DFT results

Task: estimate the SevenNet-l3i5 (machine-learned potential) result for the tantalum molybdenum nitride TaMoN2 (P-3m1).
Answer: volume 11 Å³ per atom

Q: What does DFT-PBEsol give for the hafnium tantalum boride HfTaB2 (P4/mmm)?
A: The volume is 13 Å³ per atom.

Task: estimate the DFT-PBEsol result for InB2N3 (Cmc21).
Answer: volume 8 Å³ per atom

Task: estimate the WC result for B2 CoAl (Pm-3m).
Answer: volume 11 Å³ per atom

Q: What does PET-OMat-S (machine-learned potential) give for Ti2NbMoSi8 (C222)?
A: The volume is 14 Å³ per atom.

Q: What does DFT (LDA) give for the lead cadmium selenide PbCdSe2 (P4/mmm)?
A: The volume is 25 Å³ per atom.

Q: What does MACE-MPA-0 (machine-learned potential) give for the mercury zinc telluride HgZnTe2 (R3m)?
A: The volume is 33 Å³ per atom.

Task: estimate the DFT-PBEsol result for In4PSb3 (Cm).
Answer: volume 32 Å³ per atom

Q: What does PBE+D3(BJ) give for ReW3S4Se4 (R3m)?
A: The volume is 18 Å³ per atom.

Task: estimate the DFT-PBE result for cubic InP (F-43m).
Answer: volume 26 Å³ per atom
When InP (F-43m) is measured, the volume is 25.41 Å³/atom (diffraction).

Task: estimate the GFN1-xTB (tight binding) result for bromargyrite (AgBr).
Answer: volume 25 Å³ per atom
In the lab, it shows a volume of 24.07 Å³/atom (diffraction).

Task: estimate the DFT-r2SCAN result for the magnesium aluminum silicide Mg3AlSi8 (R-3m).
Answer: volume 19 Å³ per atom

Task: estimate the PET-OMAD-S (machine-learned potential) result for the ruthenium germanide RuGe (Pm-3m).
Answer: volume 13 Å³ per atom

Task: estimate the MACE-MPA-0 (machine-learned potential) result for tetrataenite (FeNi).
Answer: volume 11 Å³ per atom
Experiment gives FeNi (P4/mmm) a volume of 11.49 Å³/atom (diffraction).

Task: estimate the DFT-PBE result for the sodium lithium selenide Na7LiSe4 (P-43m).
Answer: volume 26 Å³ per atom

Q: What does DFT-PBEsol give for the hafnium zirconium titanium oxide HfZrTi2O8 (C222)?
A: The volume is 13 Å³ per atom.